First-principles data

At the r2SCANh level, MgMnTe2 (P-4m2, No. 115) (+2.4% uniaxial strain along [001]) shows a calculated band gap of 3.37 eV. According to DFT (r2SCAN), ordered Sc0.5In0.5N (P3m1, No. 156) (-1% biaxial strain in the (0001) plane) (remark: without LO-TO splitting) has an ω_max(Γ) of 581 cm-1. According to DFT (r2SCAN), LaLuS3 (C2/m, No. 12) has an enthalpy of formation of -2.30 eV per atom. According to DFT (PBEsol), B2 PtTi has an enthalpy of formation of -0.78 eV per atom. At the MACE-MPA-0 (machine-learned potential) level, TiPtSi2 (Pmn21, No. 31) shows a VRH shear modulus G of 24.76 GPa, a Hill-averaged Young's modulus of 70.33 GPa, a VRH Poisson's ratio of 0.420, a speed of sound (longitudinal, polycrystalline) of 4.555 km s⁻¹, a S-wave velocity of the polycrystalline material of 1.691 km s⁻¹ and a Debye temperature from elastic constants of 235.2 K. At the DFT (PBE) level, CsNaHI (P4mm, No. 99) shows a volume per atom of 38.1 A^3/atom. At the DFT (PBE) level, La2ScNb (Pmm2, No. 25) shows a density of states N(E) averaged over approximately E_F ± 0.2 eV of 1.318 states/eV per atom. At the PBE+D3(BJ) level, Zn3Bi2S2Cl8 (C2/m) (-0.5% biaxial strain in the (001) plane) shows a maximum distance from Bi to its first-shell neighbors of 3.063 Å and an out-of-plane strain normal to (001) of 0.447 %. According to DFT (PBE), Zr2Fe3Al (P63/mmc) has a highest spin magnetic moment among all atomic sites of 1.560 Bohr magnetons. According to PET-OMat-S (machine-learned potential), In2AlSb3 (I-4m2, No. 119) (+1% biaxial strain in the (001) plane, other dimensions held) has a strain energy E_s of 1.842 meV/atom and a ⟨σ_∥⟩ (tension positive) of 0.850 GPa. According to rev-vdW-DF2, a 2D slab of Ge4SSeTe2 (remark: doubtful) has a b lattice parameter of 4.422 Å. At the HSE06@PBE level, KAuSeO6 (P312, No. 149) (at 12 GPa) shows a calculated band gap of 3.19 eV. According to DFT (PBEsol), SrVBi2 (I4/mmm, No. 139) (-1% biaxial strain in the (001) plane) has a density of states N(E) averaged over approximately E_F ± 0.2 eV of 0.628 states/eV per atom, an electron spin polarization in an energy window around E_F of 35.79 %, a highest spin magnetic moment among all atomic sites of 2.458 Bohr magnetons, a strain energy E_s of 1.484 meV/atom and a ⟨σ_∥⟩ (tension positive) of -0.699 GPa. According to DFT (LDA), Mn2SnMoO7 (Cm, No. 8) (+1% biaxial strain in the (001) plane) (remark: doubtful: the gap is so narrow that the bands may be inverted) has a m_e* of 1.58 mₑ. According to DFT (r2SCAN), Al3NPAs (P3m1, No. 156) (-1% biaxial strain in the (0001) plane) (remark: without LO-TO splitting) has an ω_max(Γ) of 693 cm-1. According to vdW-DF, bcc Sb has a compression modulus of 46 GPa. Experimentally, Sb (R-3m) has a bulk modulus of 39.7 GPa. According to PBE+D3(BJ), Ti5AlI2 (I4/mmm, No. 139) (-1% uniaxial strain along [001]) (remark: doubtful: the average over energy may be far from the value at the Fermi level itself, and can even change the other way) has a density of states N(E) averaged over approximately E_F ± 0.2 eV of 1.018 states/eV per atom. At the DFT (PBEsol) level, RbLuF4 (R-3m, No. 166) shows a compression modulus of 60 GPa. At the DFT (LDA) level, CoPt2Ni (P3m1, No. 156) shows a net magnetic moment μ of 0.77 μB per atom. According to HSE06@PBE, Cd3ZnSSe3 (Cm, No. 8) (+2% biaxial strain in the (001) plane) has a calculated min. direct gap of 1.463 eV. According to EAM (force field), hcp Zr has a volume per atom of 23.2 A^3/atom. Experiment gives it a volume of 23.28 Å³/atom (diffraction). At the DFT (LDA) level, MgCd2SeTe2 (P3m1, No. 156) shows an enthalpy of formation of -0.58 eV per atom. According to CHGNet 0.3.0 (machine-learned potential), wurtzite InSb (P63mc) has a total energy per atom referenced to the zinc-blende (B3) structure of -3.78 meV/atom. At the rigid-ion Morse (force field) level, MgTiO3 (I4/mcm, No. 140) shows a volume per atom of 10.6 A^3/atom. Experimentally, MgTiO3 (R-3) has a volume of 10.25 Å³/atom (diffraction). According to PBE+D3(BJ), Hf2TiSe6 (R-3, No. 148) (+2.4% uniaxial strain along [11-20], other dimensions held) has a strain energy E_s of 4.161 meV/atom and a uniaxial stress (+ tensile, − compressive) of 2.607 GPa. According to MACE-MPA-0 (machine-learned potential), MnFe2Pt3Ni6 (Pmm2, No. 25) (+1.2% biaxial strain in the (100) plane) has a volume per atom of 12.7 A^3/atom. According to PET-OMAD-S (machine-learned potential), InGaAsSb (Ima2, No. 46) has an enthalpy of formation of -0.14 eV per atom. At the PET-OMat-S (machine-learned potential) level, cubic BaSnO3 shows a VRH shear modulus G of 87.34 GPa, a Hill-averaged Young's modulus of 215.1 GPa, a second-order elastic constant C11 of 247.9 GPa, a second-order elastic constant C12 of 76.21 GPa, a second-order elastic constant C44 of 88.35 GPa and a VRH Poisson's ratio of 0.231. As measured, it has a shear modulus of 99.9 GPa (polycrystal, 95% dense, ultrasonic pulse-echo), a Young's modulus of 244 GPa (cubic, ceramic) and a Poisson's ratio of 0.22 (cubic, ceramic). At the MACE-MPA-0 (machine-learned potential) level, PbSrRu2O6 (Fm-3m, No. 225) (at 3 GPa) shows a volume per atom of 12.6 A^3/atom. According to DFT (PBE), Nb3Mo5N8 (Cm, No. 8) has a cell length a of 9.988 Å, a b lattice parameter of 5.806 Å, a c-axis lattice parameter of 5.730 Å, a density ρ of 8.700 g/cm³, an average nearest-neighbor distance ⟨d_NN⟩ of 2.185 Å and a β (conventional cell) of 90.13 degrees. At the PET-MAD-S 1.6 (machine-learned potential) level, LiSbTa2N4 (I-4m2) shows a VRH shear modulus G of 94.34 GPa, a Hill-averaged Young's modulus of 245.7 GPa, a second-order elastic constant C11 of 449.3 GPa, a second-order elastic constant C12 of 154.3 GPa, a second-order elastic constant C13 of 58.68 GPa and a second-order elastic constant C33 of 430.4 GPa. At the DFT (r2SCAN) level, L11 CoPt shows a net magnetic moment μ of 1.11 μB per atom. Experiment gives CoPt (P4/mmm) a saturation moment per atom of 1.2 μB (magnetization).